Simulation summary

Q: What does r2SCAN meta-GGA give for Cu3MnFeS4 [I-42m]?
A: The V/N is 17.3 Å³/atom.

Task: estimate the r2SCAN meta-GGA result for Na₂SrCdSb₂ [Pmc2₁].
Answer: V/N 29.1 Å³/atom

Task: estimate the r2SCAN+rVV10 result for Ta₂As [P6₃/mmc].
Answer: V/N 17.5 Å³/atom

Q: What does DFT (PBE) give for EuPtSi₃ [I4mm]?
A: The V/N is 18.1 Å³/atom.

Q: What does r2SCAN+rVV10 give for Tl₃Hg₂ScO₃ [P2₁/m]?
A: The V/N is 20.3 Å³/atom.

Q: What does r2SCAN+rVV10 give for NaSnN [P63mc]?
A: The V/N is 17.4 Å³/atom.
Measurements on it find a volume of 17.44 Å³/atom (220 K, diffraction).

Task: estimate the DFT (PBE) result for SrP₂O₃N₂ [Pmn2₁].
Answer: V/N 14.1 Å³/atom

Task: estimate the r2SCAN meta-GGA result for Sr8NiSn [C2].
Answer: V/N 47.0 Å³/atom

Task: estimate the r2SCAN+rVV10 result for Li2BiO2I [Amm2].
Answer: V/N 17.8 Å³/atom

Task: estimate the r2SCAN+rVV10 result for Fr₂CsAgAt₄ [I-42m].
Answer: V/N 49.0 Å³/atom

Task: estimate the r2SCAN meta-GGA result for U₄FeSi₃ [Cm].
Answer: V/N 18.1 Å³/atom

Task: estimate the r2SCAN meta-GGA result for NaCaIrH₆ [F-43m].
Answer: V/N 10.3 Å³/atom

Q: What does r2SCAN meta-GGA give for Ca₂LaP₂ [I4mm]?
A: The V/N is 30.9 Å³/atom.

Task: estimate the DFT (PBE) result for NiTiTa₂O₈ [Cmm2].
Answer: V/N 11.3 Å³/atom

Task: estimate the r2SCAN meta-GGA result for Pd3Bi [Pmmn].
Answer: V/N 17.3 Å³/atom

Q: What does DFT (PBE) give for Cs₂KAs [P6₃/mmc]?
A: The V/N is 46.2 Å³/atom.

Q: What does r2SCAN+U give for GaVMo₂O₆ [R-3]?
A: The V/N is 10.9 Å³/atom.

Q: What does r2SCAN+rVV10 give for Bi₂Mn₄Se₇ [R3m]?
A: The V/N is 23.2 Å³/atom.

Q: What does r2SCAN meta-GGA give for La₃Pt₂Sn₃ [P-62m]?
A: The V/N is 26.5 Å³/atom.

Task: estimate the r2SCAN+rVV10 result for Tl₂Hg₃Se₃S [Cc].
Answer: V/N 27.2 Å³/atom

Q: What does r2SCAN meta-GGA give for RbLiSe [P4/nmm]?
A: The V/N is 26.6 Å³/atom.

Task: estimate the r2SCAN+U result for LaFe₂AsF₄ [C2].
Answer: V/N 19.1 Å³/atom

Q: What does r2SCAN+U give for NiSeO₄·H₂O [C2/c]?
A: The V/N is 10.4 Å³/atom.

Task: estimate the r2SCAN+U result for NiCrSiO5 [C2/c].
Answer: V/N 10.1 Å³/atom

Q: What does r2SCAN+rVV10 give for cotunnite SrF₂?
A: The V/N is 14.4 Å³/atom.
In the lab, SrF2 (Fm-3m) shows a volume of 15.54 Å³/atom (diffraction).

Task: estimate the r2SCAN+U result for CaCo₂O₄ [Fd-3m].
Answer: V/N 10.7 Å³/atom

Q: What does r2SCAN+U give for Mn₃Pd₂F₁₀ [Pnnm]?
A: The V/N is 13.5 Å³/atom.

Task: estimate the r2SCAN+D4 result for (NS₂Cl₂)₂(S₂O₆) [P-1].
Answer: V/N 20.2 Å³/atom

Q: What does r2SCAN meta-GGA give for KAg₂As [I4₁/amd]?
A: The V/N is 31.9 Å³/atom.

Q: What does r2SCAN meta-GGA give for NiCr₂S₂Cl₄ [P-1]?
A: The V/N is 21.0 Å³/atom.

Task: estimate the r2SCAN meta-GGA result for perovskite CaNiH₃.
Answer: V/N 8.6 Å³/atom
Measurements on it find a volume of 8.96 Å³/atom (diffraction).

Q: What does r2SCAN meta-GGA give for V₃CoB₂ [Amm2]?
A: The V/N is 10.1 Å³/atom.